Calculated properties

| Formula | Symmetry | System | Functional | Remark | Result | lab value |
|---|---|---|---|---|---|---|
| K2Te | Fm-3m | - | PBEsol0 | - | computed smallest direct gap 3.524 eV | - |
| trigonal InAgAsCl | P3m1, no. 156 | - | PET-MAD-S 1.6 (machine-learned potential) | - | volume 28.0 Å³/atom | - |
| monoclinic VTaO$_4$ | P2$_1$/c, no. 14 | fixed TaNbO$_4$ cell | GGA-PBEsol | doubtful | largest spin moment on one atom 1.728 μB | - |
| tetragonal SnCsClIBr | P4/mmm, no. 123 | -1.2% uniaxial strain parallel to [100] | GGA-PBE | - | volume 42.1 Å³/atom | - |
| monoclinic Ta$_2$LiKO$_6$ | C2, no. 5 | biaxially strained by +1% in the (010) plane | LDA | - | hole mass (harmonic mean over directions) 1.596 m_e | - |
| NaCdCoF6 | P321 | - | PBE+U | - | lattice constant a 9.367 Å; lattice constant c 4.818 Å | - |
| cubic perovskite STO | - | -1% uniaxial strain parallel to [001] | AM05 | - | lowest optical phonon at the zone centre (negative if imaginary) -106.1 cm⁻¹ | - |
| monoclinic lutetium tantalate | Pc, no. 7 | - | r²SCAN | - | energy relative to the P2/c structure 34.12 meV/atom | - |
| chalcopyrite CuInSe2 | I-42d | -0.75% biaxial strain in the (001) plane | SevenNet-0 (machine-learned potential) | - | volume 25.3 Å³/atom | unstrained CuInSe2 (I-42d): volume = 24.26 Å³/atom (diffraction) |
| zirconium nickel tin half-Heusler | - | - | HSE | - | computed band gap 0.60 eV | band gap = 0.66 eV (half-Heusler, single crystal, ARPES) |
| rhombohedral AlIn$_2$Sc$_4$N$_7$ | R3m, no. 160 | - | PET-OMat-S (machine-learned potential) | - | lowest optical phonon at the zone centre (negative if imaginary) 67.48 cm⁻¹ | - |
| cubic Al$_4$RhCo$_3$ | Im-3m, no. 229 | - | GGA-PBE | - | volume 12.1 Å³/atom | - |
| monoclinic Al$_3$La$_3$N$_2$O$_6$ | Cm, no. 8 | -3% uniaxial strain parallel to [010] | GGA-PBEsol | - | computed smallest direct gap 2.585 eV | - |
| orthorhombic TiZr$_2$HfO$_8$ | Pmm2, no. 25 | - | SCAN | doubtful: it includes the strain energy of another functional's geometry | energy of formation -3.66 eV/atom | - |
| Li2TaTe2 | P-4m2 | - | GGA-PBE | - | density 5.955 g/cm³; mean distance to the nearest neighbour 2.777 Å; lattice constant a 4.034 Å; lattice constant c 7.712 Å; mean distance from the Ta site to its 4 nearest neighbours 2.767 Å | - |
| monoclinic InSc$_2$Y$_9$N$_{12}$ | C2/m, no. 12 | +1% uniaxial strain parallel to [001] | PET-OMat-S (machine-learned potential) | - | energy relative to the unstrained cell 1.218 meV/atom; uniaxial stress, positive in tension 2.829 GPa | - |